GeTiO4 [P2/c] / HSE / calculated minimum direct band gap 4.224 eV
monoclinic In₂NbVO₈ [P2, monoclinic] / WC / volume per atom 11.7 Å³/atom
trigonal Ga₂Al₄N₅P [P3m1, trigonal], +0.75% equibiaxial strain in (112̄0) / PET-OMat-S (machine-learned potential) (remark: without LO-TO splitting) / highest optical phonon frequency at Γ 784 1/cm
monoclinic Li₂CdSnTeSe₃ [Cm, monoclinic] / TASK (remark: doubtful) / hole effective mass mh* harmonically averaged over directions 0.605 m_0
cubic ordered Mg₀.₇₅Hg₀.₂₅S [P4̄3m, cubic] / MACE-MPA-0 (machine-learned potential) / bulk modulus B 54 GPa
monoclinic Ba₂BiNbO₆ [C2/m, monoclinic] / TPSSh / calculated minimum direct band gap 2.888 eV [experiment: Ba2BiNbO6 (double perovskite, R-3): smallest direct gap = 3.24 eV (film, UV-vis transmission and reflection)]
orthorhombic Zr₃Co [Cmcm, orthorhombic] / HSE / volume per atom 19.8 Å³/atom [experiment: volume = 19.83 Å³/atom (diffraction)]
tetragonal MoIrNiZn [I4̄m2, tetragonal] / GGA-PBEsol / volume per atom 13.2 Å³/atom
orthorhombic CsNO₂ (cesium nitrite) [Imm2, orthorhombic] / AM05 (remark: doubtful: the cell is unstable against strain in DFT) / modulus of rigidity (Hill average) 4.15 GPa / VRH-averaged elastic modulus E 11.56 GPa / polycrystalline Poisson's ratio ν (Hill average) 0.394 / polycrystalline P-wave velocity 2.794 km/s / transverse wave speed cT in a polycrystalline solid 1.167 km/s / Debye temperature from elastic wave velocities 135.5 K
tetragonal SrZn₂GaSi [I4mm, tetragonal] / r²SCAN / ρλ along the c-axis 29.43 10⁻¹⁶ Ω m²
rhombohedral CsLaIn₂Br₆ [R3, rhombohedral] / GGA-PBEsol / volume per atom 41.0 Å³/atom
monoclinic Ga₂Se₂S [Cm, monoclinic] / rVV10 / formation energy per atom -0.54 eV/atom